Compound, Space group, Theory, Result, experiment
monoclinic Li2ZrO3, -, hybrid DFT (HSE06), ion-clamped dielectric constant 3.70; index of refraction (n) 1.92; optical anisotropy Δn 0.127; reflectivity below the band gap 0.100; αel 6.87 Å³ per formula unit, -
MgGeTeO6, P-31c, DFT (r2SCAN), ion-clamped dielectric constant 3.47; ε0 − ε∞ 6.18; index of refraction (n) 1.86; optical anisotropy Δn 0.192; reflectivity below the band gap 0.091; αel 10.5 Å³ per formula unit, -
hexagonal perovskite Ba5Ta4O15, -, DFT (r2SCAN), ion-clamped dielectric constant 4.39; ε0 − ε∞ 34.5; index of refraction (n) 2.10; optical anisotropy Δn 0.109; reflectivity below the band gap 0.125; αel 43.7 Å³ per formula unit, -
Ba3Ir2H12, P-3m1, hybrid DFT (HSE06), ion-clamped dielectric constant 3.79; index of refraction (n) 1.95; optical anisotropy Δn 0.019; reflectivity below the band gap 0.103; αel 26.6 Å³ per formula unit, -
Y3BiRu4O14, R-3m, PBEsol+U, ion-clamped dielectric constant 8.63; ε0 − ε∞ 17.5; index of refraction (n) 2.94; optical anisotropy Δn 0.261; reflectivity below the band gap 0.242; αel 44.9 Å³ per formula unit, -
Ca4Al6CrO16, I-4, DFT (r2SCAN), ion-clamped dielectric constant 2.66; ε0 − ε∞ 5.33; index of refraction (n) 1.63; optical anisotropy Δn 0.003; reflectivity below the band gap 0.057; αel 34.0 Å³ per formula unit, -
AgCuZrS3, Cmcm, DFT (r2SCAN), ion-clamped dielectric constant 10.5; ε0 − ε∞ 91.2; index of refraction (n) 3.24; optical anisotropy Δn 0.569; reflectivity below the band gap 0.279; αel 20.3 Å³ per formula unit, -
FeCr2TiO6, P1, r2SCAN+U and HSE06, ion-clamped dielectric constant 5.39; ε0 − ε∞ 10.2; index of refraction (n) 2.32; optical anisotropy Δn 0.061; reflectivity below the band gap 0.158; αel 14.4 Å³ per formula unit, -
CuIn3Se5, P1, r2SCAN and r2SCAN+rVV10, ion-clamped dielectric constant 8.56; ε0 − ε∞ 3.29; index of refraction (n) 2.92; optical anisotropy Δn 0.049; reflectivity below the band gap 0.241; αel 41.0 Å³ per formula unit, -
NaInSi2O6, C2/c, hybrid DFT (HSE06), ion-clamped dielectric constant 2.80; index of refraction (n) 1.67; optical anisotropy Δn 0.007; reflectivity below the band gap 0.063; αel 10.4 Å³ per formula unit, "refractive index = 1.693 (at 589 nm, petrographic microscope)"
AgGa(SeO4)2, C2/m, DFT (r2SCAN), ion-clamped dielectric constant 3.31; ε0 − ε∞ 5.43; index of refraction (n) 1.82; optical anisotropy Δn 0.059; reflectivity below the band gap 0.085; αel 16.6 Å³ per formula unit, -
BaSn3S4, Pm, r2SCAN and r2SCAN+rVV10, ion-clamped dielectric constant 9.74; ε0 − ε∞ 14.6; index of refraction (n) 3.12; optical anisotropy Δn 0.353; reflectivity below the band gap 0.265; αel 37.5 Å³ per formula unit, -
Ag2MgP2S6, C2/c, hybrid DFT (HSE06), ion-clamped dielectric constant 5.47; index of refraction (n) 2.34; optical anisotropy Δn 0.368; reflectivity below the band gap 0.161; αel 32.6 Å³ per formula unit, -
Ti2VO5, C2/c, r2SCAN+U and PBEsol+U, ion-clamped dielectric constant 11.9; ε0 − ε∞ 22.8; index of refraction (n) 3.44; optical anisotropy Δn 0.778; reflectivity below the band gap 0.302; αel 16.0 Å³ per formula unit, -
Zn3In2O6, R3m, hybrid DFT (HSE06), ion-clamped dielectric constant 3.94; index of refraction (n) 1.99; optical anisotropy Δn 0.019; reflectivity below the band gap 0.109; αel 16.5 Å³ per formula unit, -
MgP6N12H4, Cmce, DFT (r2SCAN), ion-clamped dielectric constant 3.81; ε0 − ε∞ 4.37; index of refraction (n) 1.95; optical anisotropy Δn 0.077; reflectivity below the band gap 0.104; αel 25.3 Å³ per formula unit, -
Y2Te3, C2/m, r2SCAN and r2SCAN+rVV10, ion-clamped dielectric constant 8.27; ε0 − ε∞ 8.66; index of refraction (n) 2.88; optical anisotropy Δn 0.101; reflectivity below the band gap 0.234; αel 29.2 Å³ per formula unit, -
half-Heusler ZrIrSb, -, hybrid DFT (HSE06), ion-clamped dielectric constant 13.7; index of refraction (n) 3.70; optical anisotropy Δn 0.000; reflectivity below the band gap 0.330; αel 12.2 Å³ per formula unit, -
Li3UO4, I4/mmm, r2SCAN+U and HSE06, ion-clamped dielectric constant 3.79; ε0 − ε∞ 16.3; index of refraction (n) 1.95; optical anisotropy Δn 0.014; reflectivity below the band gap 0.103; αel 9.63 Å³ per formula unit, -
Ba2LaGaS5, P-1, r2SCAN and r2SCAN+rVV10, ion-clamped dielectric constant 4.94; ε0 − ε∞ 7.15; index of refraction (n) 2.22; optical anisotropy Δn 0.074; reflectivity below the band gap 0.144; αel 33.5 Å³ per formula unit, -
brannerite-type ZnV2O6, -, hybrid DFT (HSE06), ion-clamped dielectric constant 4.79; index of refraction (n) 2.19; optical anisotropy Δn 0.219; reflectivity below the band gap 0.139; αel 13.4 Å³ per formula unit, -
Al2SiO5, Pnnm, hybrid DFT (HSE06), ion-clamped dielectric constant 2.62; index of refraction (n) 1.62; optical anisotropy Δn 0.012; reflectivity below the band gap 0.056; αel 7.17 Å³ per formula unit, "refractive index = 1.639 (andalusite), size of the birefringence = 0.01 (andalusite, single crystal, average value for the natural mineral)"
Cs2NaTiF6, C2/m, hybrid DFT (HSE06), ion-clamped dielectric constant 2.21; index of refraction (n) 1.49; optical anisotropy Δn 0.004; reflectivity below the band gap 0.038; αel 12.1 Å³ per formula unit, -
Cs2S3, Cmc21, r2SCAN and r2SCAN+rVV10, ion-clamped dielectric constant 3.70; ε0 − ε∞ 3.17; index of refraction (n) 1.92; optical anisotropy Δn 0.213; reflectivity below the band gap 0.100; αel 18.9 Å³ per formula unit, -